DFT results

1. NbAs in Fm-3m: r2SCAN+rVV10 V/N 18 Å^3/atom; vs experimental value: NbAs (I41md): volume 17.39 Å³/atom (diffraction)
2. Ga6AlAs6Sb in Cm: PBEsol V/N 24 Å^3/atom
3. ScYO3 in Cm: PBEsol V/N 13 Å^3/atom
4. B20 CoSi: SevenNet-0 (machine-learned potential) V/N 11 Å^3/atom
5. CdGeP2 in R3m: LDA V/N 22 Å^3/atom; vs experimental value: CdGeP2 (I-42d): volume 22.15 Å³/atom (diffraction)
6. Na6SbPTe8 in Amm2: PBE V/N 32 Å^3/atom
7. ordered Cd0.5Zn0.5Te in R3m, under uniaxial strain of +1% in the [11-20] direction: MACE-MPA-0 (machine-learned potential) V/N 33 Å^3/atom
8. h-BN in P63/mmc, +1% biaxial strain in the (0001) plane: rVV10 V/N 9 Å^3/atom; vs experimental value: unstrained BN (P63/mmc): volume 9.04 Å³/atom (diffraction)
9. In2Ga2P3As in R3m: r2SCAN V/N 24 Å^3/atom
10. ordered Hf0.5Zr0.5O2 in Pc, under uniaxial strain of +0.5% in the [100] direction: r2SCAN V/N 12 Å^3/atom
11. LuScTaNbO8 in P2: PBE V/N 12 Å^3/atom
12. ordered Zr0.25Ti0.75Si in Pm, +0.75% equibiaxial strain in (001): PET-OMat-S (machine-learned potential) V/N 16 Å^3/atom
13. Nb2HfBa3O9 in P4/mmm: r2SCAN V/N 14 Å^3/atom
14. normal spinel Al2NiO4, under uniaxial strain of -0.75% in the [110] direction: rigid-ion Morse (force field) V/N 9 Å^3/atom
15. Co2Al2WTi in Imm2: PET-OMat-S (machine-learned potential) V/N 13 Å^3/atom
16. ZnNi4Zr in F-43m, under uniaxial strain of +1.6% in the [001] direction: SevenNet-0 (machine-learned potential) V/N 13 Å^3/atom